DFT results

compound & symmetry & system & measured & theory & remark & theoretical smallest direct gap [eV] \\
\hline
ordered InP0.5As0.5 & No. 156 & -0.5% uniaxial strain along [0001] & - & mBJ & - & 1.087 \\
rutile titanium dioxide & No. 136 & +1.5% biaxial strain in the (001) plane & unstrained TiO2 (rutile, P42/mnm): smallest direct gap = 3.2 eV & GW (G0W0 from PBE) & - & 3.233 \\
ordered Al0.5Ga0.5N & No. 156 & on the lattice of AlInN2 & - & GW (G0W0 from PBE) & - & 2.549 \\
BiSb3S6 & - & free-standing 2D crystal, +1% uniaxial strain in its plane, at right angles to a shortest lattice vector & - & PBE0@PBE & - & 2.974 \\
SbCl3 (antimony trichloride) & No. 173 & - & - & AM05 & doubtful: it relaxed to a cell whose proportions differ from the given one's by over 8% & 3.735 \\
YGe2TaO6 & No. 123 & - & - & HSE06@PBE & - & 2.458 \\
InGa6AlN8 & No. 6 & +0.5% biaxial strain in the (010) plane & - & HSE06@PBE & - & 2.639 \\
InAlB2N4 & No. 6 & +2% biaxial strain in the (010) plane & - & PBE & - & 0.385 \\
CdZnSeTe & No. 156 & -0.8% uniaxial strain along [11-20] & - & r2SCAN+D3(BJ) & - & 1.232 \\
thortveitite-type magnesium pyroarsenate & No. 12 & -1% uniaxial strain along [100] & - & HSE06@PBE & - & 4.936 \\
AgInW2O8 & P2/c & -0.8% biaxial strain in the (001) plane & AgInW2O8 (P2/c): band gap = 3.12 eV (nanostructure, UV-vis diffuse reflectance) & PBEsol & - & 1.896 \\
ordered MoS1.75Se0.25 & No. 6 & -1.5% biaxial strain in the (001) plane & - & PBE & - & 1.210 \\
ZrSe2 & Pca21 & - & ZrSe2 (P-3m1): smallest direct gap = 1.61 eV & HSE06 & - & 1.584 \\
Sr3ZnPtO6 & No. 167 & - & - & PBEsol & - & 2.518 \\
4H-silicon carbide & - & started as P63mc & SiC (cubic, F-43m): smallest direct gap = 6.0 eV (300 K) & GFN1-xTB (tight binding) & - & 3.118 \\
CdPbZr2S6 & Pmm2 & - & - & HSE06@PBE & - & 1.818 \\